First-principles data

When cubic Cu1 Pt7 (space group No. 225) is calculated with PBEsol, the formation energy is -0.07 eV/atom. We ran r2SCAN on CsCl-type YCu and found that its formation energy is -0.24 eV/atom. Experimentally, it has a formation enthalpy of -39 kJ/mol. When antiperovskite Sr3NSb (space group No. 221) is calculated with PBEsol, the formation energy is -1.00 eV/atom. We ran PET-OMAD-S (machine-learned potential) on cubic Ir3 Pt1 (space group No. 221) and found that its formation energy is 0.07 eV/atom.